Calculated properties

formula  symmetry  theory  atomic volume [Å^3/atom]  measured
La₄CuP₄O  R-3m  r2SCAN+rVV10  21.6  -
BiCrGeO₅  Fmm2  r2SCAN+U+rVV10  13.5  -
BiGa3O6  C2/c  DFT-r2SCAN  12.1  -
Y₂BO₃N  P3m1  DFT-r2SCAN  14.0  -
FeMo₂O₄  Ima2  DFT-r2SCAN  11.0  -
CaAl₂O₄  P2₁/c  DFT-r2SCAN  12.5  volume 12.76 Å³/atom (diffraction)
CoAl₂Se₄  P2₁/m  r2SCAN+rVV10  22.6  -
Ga₂ZrO₅  P2/c  DFT-r2SCAN  10.1  -